First-principles data

LaYAl2O6 (#155), neutral La vacancy, 40-atom cell by DFT (PBEsol) → theoretical width of the largest electronic gap close to EF 4.509 eV, theoretical HOMO-LUMO gap 0.000 eV
TaWMo (#156), (11-20) face, 6.8 Å film by DFT (PBE) → density of states within about 0.2 eV of the Fermi energy 0.998 states/eV per atom
SnSSe (#11), neutral interstitial Se, under +1.6% of biaxial strain in the (100) plane ({0001} on the underlying hexagonal axes), 24-atom cell by HSE06@PBE → theoretical width of the largest electronic gap close to EF 1.108 eV, theoretical HOMO-LUMO gap 1.108 eV [measured: SnSSe (alloy, P-3m1): band gap = 1.59 eV (nanostructure, diffuse reflectance)]
ZrTiGe2Si2 (#5), (100) face, 8.7 Å film by DFT (PBEsol) → mean nearest-neighbor separation 2.570 angstrom, film thickness measured between the outermost atomic centers 6.682 angstrom, separation of the closest pair of atoms 2.513 angstrom